Computed values

1. Hf₃SiO (space group No. 63), 6 GPa: r2SCAN meta-GGA density of states within about 0.2 eV of the Fermi level 0.262 states/eV per atom
2. La4Zn2Mg (space group R-3m): DFT (PBEsol) density of states within about 0.2 eV of the Fermi level 1.171 states/eV per atom
3. CaIrFeP₂ (space group No. 119): vdW-DF2 (remark: doubtful: it relaxed to a cell whose proportions differ from the given one's by over 8%) density of states within about 0.2 eV of the Fermi level 0.451 states/eV per atom
4. Hf₂Pd₃Au₄ (space group No. 12), uniaxial strain ε = +2.4% along [010]: r2SCAN+D3(BJ)-ATM density of states within about 0.2 eV of the Fermi level 0.321 states/eV per atom
5. Ga2B2As3Sb (space group P3m1), -1% biaxial strain in the (10-10) plane: HSE06 hybrid DFT density of states within about 0.2 eV of the Fermi level 0.121 states/eV per atom, energy relative to the unstrained cell 1.514 meV/atom, mean in-plane stress, positive in tension -1.765 GPa
6. UNi₄Zn (space group No. 216), (001)-plane biaxial strain: +2.4%, cell clamped out of plane: LDA+SOC density of states within about 0.2 eV of the Fermi level 1.327 states/eV per atom, energy relative to the unstrained cell 19.46 meV/atom, mean in-plane stress, positive in tension 9.499 GPa
7. W₅Co (space group No. 65), uniaxial strain ε = -2.25% along [100]: BEEF-vdW density of states within about 0.2 eV of the Fermi level 0.810 states/eV per atom, spin polarisation near the Fermi level -29.05 %, largest spin moment on one atom 1.286 μB
8. CTe₂ (space group No. 64), 2 GPa: DFT-LDA density of states within about 0.2 eV of the Fermi level 0.076 states/eV per atom
9. LaSb (space group No. 194): BEEF-vdW density of states within about 0.2 eV of the Fermi level 0.133 states/eV per atom, energy relative to the P4/mmm structure -114.8 meV/atom
10. Sc2SnN (space group P63/mmc): DFT (PBEsol) density of states within about 0.2 eV of the Fermi level 0.310 states/eV per atom, shear modulus (Hill average) 81.03 GPa, Young's modulus (Hill average) 197.6 GPa, elastic constant C11 232.2 GPa, elastic constant C12 66.38 GPa, elastic constant C13 57.66 GPa
11. Ta₂MoCoIr₂Si₃ (space group No. 38): r2SCAN meta-GGA density of states within about 0.2 eV of the Fermi level 0.775 states/eV per atom
12. delta-Mn₂O₃: DFT-LDA density of states within about 0.2 eV of the Fermi level 0.482 states/eV per atom, spin polarisation near the Fermi level 34.50 %, largest spin moment on one atom 4.202 μB; vs experimental value: Mn2O3 (Pbca): ordered moment 4.2 μB (for Mn, 2 K, neutron powder diffraction)
13. In4SnC2Se (space group P-6m2): WC density of states within about 0.2 eV of the Fermi level 0.282 states/eV per atom
14. Nb₅MoCo₄ (space group No. 123): r2SCAN meta-GGA density of states within about 0.2 eV of the Fermi level 1.060 states/eV per atom
15. CrIr₃Ru₂ (space group No. 38): optB88-vdW density of states within about 0.2 eV of the Fermi level 0.781 states/eV per atom
16. Cu₂HfP₂ (space group No. 164), ε_biax = -1% in the (0001) plane: optB88-vdW density of states within about 0.2 eV of the Fermi level 0.131 states/eV per atom, energy relative to the unstrained cell 2.562 meV/atom, mean in-plane stress, positive in tension -2.608 GPa
17. MgLaAgPb₂ (space group No. 119): TPSS density of states within about 0.2 eV of the Fermi level 0.576 states/eV per atom
18. LiY₂Cu₂ (space group No. 127): r2SCAN-L (remark: doubtful) density of states within about 0.2 eV of the Fermi level 0.880 states/eV per atom
19. FeRh₄AuGa₂ (space group No. 123), ε_biax = +1.5% in the (001) plane: DFT-LDA density of states within about 0.2 eV of the Fermi level 0.736 states/eV per atom, spin polarisation near the Fermi level -3.12 %, largest spin moment on one atom 3.033 μB, magnetocrystalline anisotropy (positive for an easy axis) 0.074 meV/atom, magnetocrystalline anisotropy per volume (positive for an easy axis) 0.877 MJ/m³, orbital moment of the most magnetic element 0.069 μB
20. YScSi (space group No. 139): BEEF-vdW (remark: doubtful: the average over energy may be far from the value at the Fermi level itself, and can even change the other way) density of states within about 0.2 eV of the Fermi level 1.277 states/eV per atom
21. Ti₄NiRh (space group No. 123), ε_biax = -2% in the (001) plane: WC (remark: doubtful: the average over energy may be far from the value at the Fermi level itself, and can even change the other way) density of states within about 0.2 eV of the Fermi level 0.708 states/eV per atom
22. NbO-type MoN: WC density of states within about 0.2 eV of the Fermi level 0.399 states/eV per atom
23. RaCr2Bi2 (space group I4/mmm), at 1 GPa: HSE06 hybrid DFT density of states within about 0.2 eV of the Fermi level 0.326 states/eV per atom, largest spin moment on one atom 3.997 μB
24. Hf3B4 (space group Immm), at 10 GPa: r2SCAN meta-GGA density of states within about 0.2 eV of the Fermi level 0.323 states/eV per atom
25. PuGa (space group No. 139), uniaxial strain ε = +2.25% along [110]: r2SCAN meta-GGA density of states within about 0.2 eV of the Fermi level 1.786 states/eV per atom, spin polarisation near the Fermi level 78.24 %, largest spin moment on one atom 5.363 μB, energy relative to the unstrained cell 15.28 meV/atom, uniaxial stress, positive in tension 1.800 GPa
26. ZrAgGe₂ (space group No. 129): MS-B86bl (remark: doubtful) density of states within about 0.2 eV of the Fermi level 0.456 states/eV per atom
27. Fe₂Au₆Ni (space group No. 12): DFT (PBEsol) density of states within about 0.2 eV of the Fermi level 0.802 states/eV per atom, spin polarisation near the Fermi level -61.72 %, largest spin moment on one atom 3.057 μB
28. Au₂CuAs (space group No. 123): WC density of states within about 0.2 eV of the Fermi level 0.298 states/eV per atom
29. ScSb (space group P63/mmc), started as NiAs type: r2SCAN+D3(BJ)-ATM+SOC density of states within about 0.2 eV of the Fermi level 0.192 states/eV per atom, mean Fermi velocity 4.819 10⁵ m/s, energy relative to the rocksalt structure 7.03 meV/atom
30. TbPdC₂ (space group No. 38): PBEsol+SOC density of states within about 0.2 eV of the Fermi level 2.065 states/eV per atom, largest spin moment on one atom 5.588 μB, largest orbital moment on one atom, in size 1.843 μB
31. Cr₅Ga₂C₃ (space group No. 166), 4 GPa: DFT (PBEsol) density of states within about 0.2 eV of the Fermi level 0.957 states/eV per atom
32. CaGe₂P₂ (space group No. 166): rev-vdW-DF2 density of states within about 0.2 eV of the Fermi level 0.073 states/eV per atom